antifluorite Na2Te, on the r2SCAN+rVV10 structure
functional: LC-ωPBE
theoretical minimum direct band gap: 7.33 eV

CsSbS2 (P21/c, No. 14)
functional: GGA-PBEsol
theoretical minimum direct band gap: 1.91 eV

chalcopyrite InLiTe2 (I-42d, No. 122), on the r2SCAN+rVV10 structure
functional: LC-ωPBE
theoretical minimum direct band gap: 6.73 eV
measured: band gap 1.46 eV (chalcopyrite)

InCdCsTe3 (C2/c, No. 15)
functional: rev-vdW-DF2
theoretical minimum direct band gap: 1.17 eV
measured: band gap 1.78 eV (monoclinic)

scheelite-type KIO4
functional: r2SCAN0
theoretical minimum direct band gap: 5.84 eV

chalcostibite CuSbS2 (Pnma)
functional: HSE06, corrected for spin-orbit coupling
theoretical minimum direct band gap: 1.66 eV
measured: smallest direct gap 1.6 eV (300 K, optical absorption)

alpha-Na2B4O7 (P-1, No. 2)
functional: rVV10
theoretical minimum direct band gap: 4.33 eV

Tl3PS4 (Pnma, No. 62)
functional: HSE
theoretical minimum direct band gap: 3.09 eV
measured: band gap 2.2 eV (from P K emission and absorption edges, error 0.3 eV, X-ray emission and absorption)

Ti2La2O7 (P21, No. 4)
functional: HSE
theoretical minimum direct band gap: 4.59 eV
measured: band gap 3.8 eV (monoclinic perovskite)

trigonal Te (P3121), on the r2SCAN+rVV10 structure
functional: DD-r2SCANH
theoretical minimum direct band gap: 0.46 eV
measured: band gap 0.34 eV (direct)

Cs5P5Se12 (P-4)
functional: HSEsol
theoretical minimum direct band gap: 2.47 eV
measured: optical gap 2.17 eV (approximate absorption edge)

K2CeP2O8 (I41/amd, No. 141), on the r2SCAN structure
functional: r2SCAN0
theoretical minimum direct band gap: 4.19 eV
measured: K2CeP2O8 (P21/c): band gap 2.46 eV (optical absorption)

VAlTe2O8 (P21/c, No. 14), on the r2SCAN+rVV10 structure
functional: mTASK
theoretical minimum direct band gap: 3.48 eV
measured: band gap 2.9 eV (UV-vis diffuse reflectance)

rhombohedral SbI3 (R-3, No. 148), on the r2SCAN+rVV10 structure
functional: HSE06 with spin-orbit coupling
theoretical minimum direct band gap: 2.26 eV
measured: band gap 2.3 eV

Zn2PN3 (Cmc21)
functional: HSEsol
theoretical minimum direct band gap: 5.08 eV

half-Heusler NiYSb
functional: vdW-DF2
theoretical minimum direct band gap: 0.93 eV

Bi2Hg3S2Cl8 (C2/m), on the r2SCAN+rVV10 structure
functional: PBEsol-1/2
theoretical minimum direct band gap: 3.82 eV
measured: band gap 3.26 eV (optical measurement)

pyrite-type OsS2
functional: r2SCAN0
theoretical minimum direct band gap: 2.46 eV

Sn2Ta2O7 (Fd-3m), on the r2SCAN structure
functional: r2SCAN0
theoretical minimum direct band gap: 3.30 eV

TlBiS2 (R-3m)
functional: HSE
theoretical minimum direct band gap: 0.98 eV
measured: band gap 0.4 eV

jalpaite CuAg3S2
functional: B3LYP
theoretical minimum direct band gap: 1.37 eV
measured: band gap 1.05 eV (jalpaite, 298 K, direct)

cubic TaKO3
functional: B3LYP
theoretical minimum direct band gap: 4.50 eV
measured: smallest direct gap 4.15 eV (295 K, spectroscopic ellipsometry)

scheelite-type WPbO4 (I41/a, No. 88)
functional: rev-vdW-DF2
theoretical minimum direct band gap: 3.36 eV
measured: band gap 3.9 eV (scheelite)

Pd3P2S8 (P-3m1, No. 164), on the r2SCAN+rVV10 structure
functional: an optimally tuned hybrid with spin-orbit coupling
theoretical minimum direct band gap: 3.38 eV